Calculated properties

At the revPBE level, Br1 Cd1 Hg1 S1 (Cmmm) shows an enthalpy of formation of -0.5 eV atom⁻¹. At the BLYP level, Li2SiO3 (Cmc21) shows an enthalpy of formation of -2.7 eV atom⁻¹. Measurements on it find a formation enthalpy of -1649.5 kJ/mol (orthorhombic, 298.15 K). At the HSE06 hybrid DFT level, Ga3 Nb5 (I4/mcm) shows an enthalpy of formation of -0.4 eV atom⁻¹. In experiments on it, the formation enthalpy is -0.275 eV per atom (give or take 0.018, by direct synthesis calorimetry). At the HSE06+D3 level, hydroxyl topaz (Al₂SiO₄(OH)₂) (Pnma) shows an enthalpy of formation of -2.6 eV atom⁻¹.